Simulation summary

ordered Ba1.5Sr0.5Ag2Se3 in Cm, no. 8, (100) in-plane biaxial strain of -1.5%, no out-of-plane cell relaxation by PET-OMat-S (machine-learned potential) => elastic strain energy 4.030 meV atom⁻¹, mean biaxial stress (tension positive) -1.576 GPa
yttrium gallium nitride YGa3N4 in Pmm2, no. 25 by PBEsol (remark: without LO-TO splitting) => ω_max(Γ) 677 cm^-1
GaAuBi2 intermetallic in R3m, no. 160, at 3 GPa by PET-MAD-S 1.6 (machine-learned potential) => lowest optical-branch frequency at the BZ center (negative for an imaginary mode) 26.07 cm^-1
calcium titanium oxide CaTiO3 in Imma, no. 74, at the lattice parameters of CaSnO3 by evGW0@r2SCAN => computed band gap 3.87 eV [measured: unstrained CaTiO3 (Pnma): band gap = 3.62 eV]
Ba1 In2 Se3 Te1 in C2, no. 5, -3% biaxial strain parallel to (100) by HSE06 => computed direct gap Eg,dir 2.510 eV
Ta2NbV3Mn6 in Cmmm, +3% biaxial strain in the (010) plane, other dimensions held by PET-OMat-S (machine-learned potential) => lowest optical-branch frequency at the BZ center (negative for an imaginary mode) 100.6 cm^-1
MoRu3Co2 intermetallic in P-6m2, no. 187 by HISS => net magnetic moment μ 1.14 μB per atom
H1 K1 S1 in P2_1/m, no. 11 by HSE06 => atomic volume 23.8 Å³/atom
YBiO3 in R3c by LDA (remark: doubtful: it includes the strain energy of another functional's geometry) => formation energy from the elements -2.71 eV atom⁻¹
RhCdAuZn3 intermetallic in I4/mmm, no. 139 by PBEsol => bulk elastic modulus 127 GPa
Ag2 Be1 Ge1 Se1 Te3 in P1, no. 1 by PET-OMAD-S (machine-learned potential) => formation energy from the elements -0.15 eV atom⁻¹
mercury oxide HgO2 in Pa-3, no. 205, at 10 GPa by PBEsol => computed band gap 0.00 eV
titanium germanide Ti2Ge in P4/nmm, no. 129 by vdW-DF-cx => DOS within ~0.2 eV of EF 0.892 states/eV per atom
WC-type MoN in P-6m2, no. 187 by r2SCAN => atomic volume 10.1 Å³/atom [measured: MoN (P63mc): volume = 10.01 Å³/atom (diffraction)]
MgNi2Al intermetallic in P4/mmm, no. 123, +1.5% strain applied along the [110] axis by r2SCAN+rVV10 => computed band gap 0.00 eV
Y4As3N in Pm-3m by r2SCAN => atomic volume 22.4 Å³/atom
strontium scandium oxide Sr2Sc2O5 in C2/m, no. 12, at 5 GPa by r2SCAN => total (electronic + ionic) dielectric constant 14.5
tetragonal Nb4N3 by HSE06 => computed band gap 0.00 eV [measured: Nb4N3 (tetragonal, I4/mmm): band gap = 0 eV (a metal, no gap)]
Li6NBr3 in P-3m1 by DD-RSH-CAM => computed direct gap Eg,dir 3.993 eV
MnGa4 intermetallic in Im-3m, no. 229, (001) in-plane biaxial strain of +2%, no out-of-plane cell relaxation by HISS => net magnetic moment μ 0.00 μB per atom
ZrAgIn2 intermetallic in P4/mmm, no. 123 by PBEsol => second-order elastic constant C13 76.84 GPa, second-order elastic constant C33 154.8 GPa, second-order elastic constant C44 61.52 GPa, orientationally averaged unscreened plasma frequency 4.463 eV, ab-plane unscreened plasma frequency 4.216 eV, c-axis unscreened plasma energy 4.920 eV
niobium ruthenium nitride Nb3RuN4 in P-3m1, no. 164 by PBEsol => atomic volume 10.4 Å³/atom
ordered Rb0.5K0.5AgSe in P4mm, no. 99 by HSE06 => me* 0.20 m₀
As1 Bi1 Y2 in P4/nmm, no. 129 by HISS => lowest optical-branch frequency at the BZ center (negative for an imaginary mode) -48.40 cm^-1
TiGaSi in Cmcm, +2.4% biaxial strain in the (001) plane, other dimensions held by HSE06 => computed band gap 0.00 eV
gold arsenide AuAs in I4/mmm, no. 139 by PBEsol => formation energy from the elements 0.10 eV atom⁻¹
I1 O1 Rb3 in Pm-3m, no. 221 by HISS+SOC => me* 0.34 m₀
copper indium sulfide CuInS2 in Pmn2_1, no. 31 by PET-OMAD-S (machine-learned potential) => lowest optical-branch frequency at the BZ center (negative for an imaginary mode) 48.10 cm^-1, orientation-averaged phonon thermal conductivity at 300 K 3.657 W/mK, orientation-averaged phonon thermal conductivity at 300 K for isotopically pure material 3.666 W/mK [measured: CuInS2 (chalcopyrite, I-42d): thermal conductivity = 0.037 W/(cm K)]
magnesium selenide MgSe in R3m, no. 160, +1.6% uniaxial deformation along [1-100], cell otherwise fixed by PET-MAD-S 1.6+D3(BJ) (machine-learned potential) => lowest optical-branch frequency at the BZ center (negative for an imaginary mode) 52.23 cm^-1
chromium aluminum boride Cr2AlB in P6_3/mmc, no. 194 by LDA => formation energy from the elements -0.13 eV atom⁻¹
magnesium lanthanum nickel phosphide MgLaNi2P2 in P-3m1, no. 164, -1% biaxial strain parallel to (11-20) by PBEsol (remark: without LO-TO splitting) => ω_max(Γ) 341 cm^-1
VCrPt4 in Pmmm, -3% uniaxial strain along [010] by AM05 => net magnetic moment μ 0.23 μB per atom